AlB2In2Sb5 (C222_1, orthorhombic) by r2SCAN => density 5.533 g/cc, average nearest-neighbor distance ⟨d_NN⟩ 2.475 Å, lattice constant a 5.961 Å, lattice parameter b 30.34 Å, cell parameter along the c axis 5.888 Å, avg. distance from B to its 4 NNs 2.383 Å
tungsten molybdenum selenide (WMoSe4) (P-6m2, hexagonal), neutral W on the Mo site (W_Mo), 24-atom cell by PBE => calculated largest energy gap near the Fermi level 0.806 eV, calculated energy gap between occupied and unoccupied states 0.806 eV [experiment: Mo0.5W0.5Se2 (monolayer, P63/mmc): optical gap = 1.57 eV (monolayer, 300 K, photoluminescence)]
magnesium zinc oxide (MgZn2O3) (C2, monoclinic), (100) slab, 9.7 Å film by PET-OMAD-S (machine-learned potential) => surface energy σ 1.22 J/m^2
tungsten oxide (WO3) (Pm-3m, cubic), F substituting for O (F_O), 1 in 24 by PBEsol => lattice constant a 3.812 Å, mean dopant–neighbour distance over the 2 closest atoms 1.997 Å, relative variation of the volume per atom 0.325 %